Calculated properties

Calculations on cubic perovskite AlO3Y with DFT-PBEsol (remark: without LO-TO splitting) yield a highest-frequency Γ mode without LO–TO splitting of 797 cm⁻¹. Calculations on cubic N4Si3 with DFT-PBE (remark: without LO-TO splitting) yield a highest-frequency Γ mode without LO–TO splitting of 936 cm⁻¹. In the lab, N4Si3 (P63/m) shows a highest zone-centre phonon of 1047 cm⁻¹ (Raman). Calculations on GeO [#129] (pressurized to 0.5 GPa) with DFT (LDA) (remark: without LO-TO splitting) yield a highest-frequency Γ mode without LO–TO splitting of 522 cm⁻¹. With DFT-PBEsol, we obtain for rock-salt SnAs [Fm-3m] (remark: without LO-TO splitting) a highest-frequency Γ mode without LO–TO splitting of 97 cm⁻¹. Calculations on a sheet of SnBiSbTe4 (+1.5% biaxial strain in its plane) with PET-OMAD-S (machine-learned potential) (remark: without LO-TO splitting) yield a highest-frequency Γ mode without LO–TO splitting of 154 cm⁻¹. With PBE+D3(BJ), we obtain for diaspore (AlHO2) [#62] (remark: without LO-TO splitting) a highest-frequency Γ mode without LO–TO splitting of 2814 cm⁻¹. In experiments on AlHO2 (boehmite, orthorhombic, Cmc21), the highest zone-centre phonon is 3290 cm⁻¹ (powder, 300 K, FTIR). With DFT-PBEsol, we obtain for AlGaIn2O4 [#164] (remark: without LO-TO splitting) a highest-frequency Γ mode without LO–TO splitting of 700 cm⁻¹. With PET-OMAD-S (machine-learned potential), we obtain for GaN2Sc [#156] (at the lattice parameters of InGaN2) (remark: without LO-TO splitting) a highest-frequency Γ mode without LO–TO splitting of 587 cm⁻¹. Calculations on Ge2HfO8Si [#65] with MACE-MPA-0+D3(BJ) (machine-learned potential) (remark: without LO-TO splitting) yield a highest-frequency Γ mode without LO–TO splitting of 874 cm⁻¹. Calculations on HfO8SiTi2 [#25] (at the lattice parameters of HfTi2GeO8) with DFT-PBEsol (remark: without LO-TO splitting) yield a highest-frequency Γ mode without LO–TO splitting of 799 cm⁻¹. Calculations on CoGe2Ni3Si2 [#6] with PET-OMat-S (machine-learned potential) (remark: without LO-TO splitting) yield a highest-frequency Γ mode without LO–TO splitting of 374 cm⁻¹. Calculations on C6Si5Sn [#156] (pressurized to 1.5 GPa) with PET-OMat-S (machine-learned potential) (remark: without LO-TO splitting) yield a highest-frequency Γ mode without LO–TO splitting of 913 cm⁻¹.